According to r2SCANh+SOC, BaIn$_{2}$O$_{4}$ (P6$_{3}$22) has a calculated energy gap of 2.64 eV. Measurements on BaIn2O4 (monoclinic, P21/c) find a band gap of 2.8 eV (powder, diffuse reflectance).

According to HSE06 hybrid DFT, orthorhombic cesium lead bromide has a calculated energy gap of 3.75 eV.

At the HSE06 hybrid DFT level, Ga$_{2}$B$_{4}$As$_{3}$Bi$_{3}$ (P3m1) (in the Ga$_{2}$B$_{4}$As$_{3}$Sb$_{3}$ lattice) shows a calculated energy gap of 0.42 eV.

According to rMS-RPBEl, In$_{4}$N$_{3}$As (Pmm2) has a calculated energy gap of 0.00 eV.